Calculated properties

- HfSn3O8 (Immm): PET-OMAD-S (machine-learned potential) compression modulus 191 GPa
- half-Heusler hafnium nickel stannide (F-43m): PBEsol compression modulus 141 GPa
- Be5Pd (F-43m): PET-OMAD-S (machine-learned potential) compression modulus 146 GPa
- zinc-blende GaAs (F-43m): PBEsol compression modulus 70 GPa; vs measured: bulk modulus 75.4 GPa (single crystal, 298 K, from single-crystal elastic constants)
- rock-salt CdTe (Fm-3m): PBEsol compression modulus 56 GPa; vs measured: bulk modulus 68.7 GPa (6-coordinate, high-pressure phase)
- wurtzite zinc(II) sulfide (P6_3mc), -3% biaxial strain in the (0001) plane: PBEsol compression modulus 93 GPa; vs measured: unstrained ZnS (P63mc): bulk modulus 76 GPa (single crystal)
- dimagnesium silicide (Fm-3m): PBEsol compression modulus 56 GPa; vs measured: bulk modulus 55 GPa (Voigt average from measured stiffnesses)
- TaWTiRu (F-43m): MACE-MPA-0 (machine-learned potential) compression modulus 271 GPa
- Zr2TaB6 (R-3m): PBE compression modulus 261 GPa
- Ni3O2 (R-3m): PBEsol compression modulus 101 GPa
- CaAl2Si2-type BaMg2As2: PBEsol compression modulus 49 GPa
- TaW7 (Im-3m): MACE-MPA-0 (machine-learned potential) compression modulus 356 GPa